Crystal  Symmetry  Case  Method  Remark  net spin moment [Bohr magnetons per atom]  measured
tetragonal MgTmSn  No. 139  -  PBEsol  -  0.5  -
PdNi3  C2/m  -  LDA  -  0.6  Ni0.75Pd0.25 (alloy, Fm-3m): saturation moment per atom = 0.59 μB
orthorhombic chromium thiochloride  No. 59  two-dimensional structure, 2-layer stack  HSE12  -  1.0  -
monoclinic NaLiMnBr2Cl2  No. 6  -  r²SCAN  -  0.7  -
ZrVS4  Pc  (010) surface, 18.1 Å film  HSE06  -  0.2  -
orthorhombic Y3IrO7  No. 20  -  PBEsol  not the ground state  0.2  -
Y2Fe3Al  P63/mmc  -  HSE06  -  1.2  -
tetragonal Mg4CeNdSi4  No. 139  -  HSE06  -  0.4  -
tetragonal Fe4Pd4Ni  No. 139  -  r2SCAN+rVV10  -  1.6  -
tetragonal Cs2CuMnCl6(100)  No. 139  10.8 Å slab  r²SCAN  -  0.4  -
triclinic Cu3NiV4O14  No. 1  -  AM05  doubtful: the run may have ended in a false, metastable or unconverged electronic or spin state  0.1  -
hexagonal EuAuAs(11-20)  No. 194  6.6 Å slab  HISS  -  2.3  -
MgMnRhPt  -  (110) film, about 9 Å thick  r²SCAN  -  1.2  -
monoclinic gadolinium disulfide  No. 14  -  HISS  -  2.3  -
EuCrO3  Pnma  (100) surface, 8.1 Å film  HSE06  not the ground state  1.8  -
cubic TiFe2Si(110)  No. 225  4.0 Å slab  PBEsol  -  0.4  -
orthorhombic Zr2CrN3  No. 71  -  HSE06  -  0.4  -
monoclinic copper metagermanate  No. 12  two-dimensional structure, 2-layer stack  HSE06+D3  not the ground state  0.2  -
tetragonal CaFe2Si2(101)  No. 139  10.8 Å slab  HSE12s  -  1.1  -
cubic NaBa2RuO6(110)  No. 225  5.8 Å slab  r2SCAN+rVV10  -  0.1  -
Pb2FeBiO6  C2/m  (010) surface, 5.7 Å film  HSE06  not the ground state  0.3  -
CrAlF6  R-3  -  LDA  -  0.4  -
hexagonal Fe2Mo  No. 194  -  vdW-DF2  -  0.4  -
Mn2FeAs  F-43m  (110) surface, 6.0 Å film  PBEsol  doubtful  1.0  -
RhPd3  I4/mmm  (100) surface, 3.9 Å film  r²SCAN  -  0.7  -
Ba2CuP2O8  -  film, in (001) orientation,, ca. 13 Å thick  HISS  not the ground state  0.1  -
cubic MoMn2Al(110)  No. 225  4.1 Å slab  PBEsol  doubtful  0.8  -
orthorhombic Tm2Ni2Al(010)  No. 71  5.3 Å slab  PBEsol  -  0.5  -
tetragonal Fe5CoNi4(110)  No. 123  5.2 Å slab  r2SCAN+rVV10  -  2.0  -
cubic Ba2UCoO6  No. 225  -  PBEsol+U  -  0.3  -
YAu  -  film, in (100) orientation,, t ≈ 11 Å, outermost Au atoms replaced with Co  PBEsol  -  0.1  -
M-gadolinium orthotantalate  -  -  r²SCAN  -  1.2  saturation moment per atom = 1.147 μB (powder, saturating magnetisation at 2 K and 9 T)